Q: What does GGA-PBE give for YScGaN3 (space group Pm) (in the YScAlN3 lattice)?
A: The hole effective mass (harmonic mean over directions) is 0.595 m0.

Task: estimate the GGA-PBEsol result for ordered Sc0.5In0.5N (space group Pmn2_1) (+0.8% uniaxial strain parallel to [001]).
Answer: hole effective mass (harmonic mean over directions) 1.077 m0, E_strain 0.201 meV/atom and stress along the uniaxial loading direction (positive for tension) 0.584 GPa

Task: estimate the GGA-PBE result for In2GaAl3N6 (space group Cm) (-2.4% biaxial strain in the (001) plane) (remark: doubtful).
Answer: hole effective mass (harmonic mean over directions) 1.087 m0

Task: estimate the GGA-PBEsol result for ordered Hf0.5Zr0.5MoO4 (space group P2/m) (remark: doubtful).
Answer: hole effective mass (harmonic mean over directions) 1.275 m0

Task: estimate the GGA-PBE result for Zr2HfSiO8 (space group Cmmm).
Answer: hole effective mass (harmonic mean over directions) 2.309 m0

Q: What does GGA-PBEsol give for NaTa3O8 (space group Pmmn) (remark: doubtful)?
A: The hole effective mass (harmonic mean over directions) is 2.551 m0.

Q: What does rev-vdW-DF2 give for a sheet of GaTe (+0.75% biaxial strain in its plane)?
A: The hole effective mass (harmonic mean over directions) is 1.720 m0, the E_strain is 0.899 meV/atom and the average in-plane stress (tensile positive) is 0.511 N/m.

Q: What does rev-vdW-DF2 give for tetragonal PbTiO3 (space group P4mm)?
A: The hole effective mass (harmonic mean over directions) is 0.491 m0.

Q: What does RPBE give for NbNO (space group I41md)?
A: The hole effective mass (harmonic mean over directions) is 0.505 m0.

Q: What does GGA-PBEsol give for ZrSiC2 (space group P3m1) ((0001)-plane biaxial strain: +1.6%)?
A: The hole effective mass (harmonic mean over directions) is 1.138 m0, the E_strain is 6.683 meV/atom and the average in-plane stress (tensile positive) is 4.956 GPa.

Task: estimate the r²SCAN result for cubic CsPbBr3 (space group Pm-3m) (+0.8% uniaxial strain along [111]).
Answer: hole effective mass (harmonic mean over directions) 0.179 m0, E_strain 0.094 meV/atom and stress along the uniaxial loading direction (positive for tension) 0.106 GPa
When unstrained CsPbBr3 (Pnma) is measured, the hole mass is 0.26 m_e (angle-resolved photoelectron spectroscopy).

Task: estimate the GGA-PBEsol result for ordered LuTa0.5Nb0.5O4 (space group Immm).
Answer: hole effective mass (harmonic mean over directions) 2.334 m0

Q: What does GLLB-SC give for TiPtS4 (space group P2/m)?
A: The hole effective mass (harmonic mean over directions) is 0.494 m0.

Task: estimate the WC result for ordered Sr0.5Ca0.5SnO3 (space group P4/mmm) (remark: doubtful).
Answer: hole effective mass (harmonic mean over directions) 1.024 m0

Q: What does RPBE give for GaScO3 (space group R3m)?
A: The hole effective mass (harmonic mean over directions) is 0.634 m0.

Task: estimate the GGA-PBEsol result for B4AsSb3 (space group Cm) (P = 0.5 GPa).
Answer: hole effective mass (harmonic mean over directions) 0.215 m0